First-principles data

| compound | space group | case | method | remark | result | measured |
|---|---|---|---|---|---|---|
| In3GaSe3S | P3m1 | Si substituting for Ga, 1 in 4 | LDA | doubtful: the moment doesn't fit the electron count, so bands are partly filled on this k-mesh | net spin magnetization integrated over the cell 0.778 Bohr magnetons; maximum local spin moment 0.172 Bohr magnetons | - |
| half-Heusler ScPtSb | #216 | Pt-site Au, 1 out of 8 | PBEsol | doubtful | net spin magnetization integrated over the cell 0.227 Bohr magnetons; maximum local spin moment 0.010 Bohr magnetons | - |
| calcium molybdate (CaMoO4) | #88 | (001)-oriented surface, film thickness 11.1 Å | PBE | doubtful: it includes the strain energy of another functional's geometry | surface energy 0.3 J/m² | - |
| Ga4AlSb2As3 | #8 | - | PBE | - | volume per atom 26 Å³ per atom | - |
| SrHCl | P4/nmm | - | HSE06@PBE | - | computed band gap 5.1 eV | - |
| InGa5Al2N8 | #119 | - | HSE06@PBE | - | computed widest band gap in the vicinity of the Fermi level 2.972 eV; computed HOMO-LUMO energy gap ΔEHL 2.972 eV | - |
| Janus SnSSe | #156 | atomically thin sheet, 2 layers thick | rev-vdW-DF2 | - | computed band gap 0.7 eV | SnSSe (alloy, P-3m1): band gap 1.59 eV (nanostructure, diffuse reflectance) |
| Sr3Li | Fm-3m | - | PBE | doubtful | polarization-averaged intraband plasma energy 2.915 eV | - |
| AgCuIn4 | #97 | neutral In antisite on the Cu site, 24-site supercell, all Δμ = 0 relative to the elemental phases | optB88-vdW | doubtful: it includes the strain energy of another functional's geometry | energy of formation 0.9 eV | - |
| HfCoNiSi2 | #119 | neutral Hf-site vacancy, supercell of 25 atoms | PBEsol | - | average outward displacement of the defect's nearest neighbors -0.002 Å; largest displacement of a host atom 0.076 Å | - |
| WMo2VS6O2 | #8 | - | PBE+D3(BJ) | - | volume per atom 16 Å³ per atom | - |
| cadmium metagermanate (CdGeO3) | #167 | (11-20)-oriented surface, film thickness 10.6 Å | HSE06@PBE | doubtful: the cells may differ in a second way, such as a distortion that only some of them made, so their differences needn't come from the stated change | computed Eg^dir 2.570 eV | - |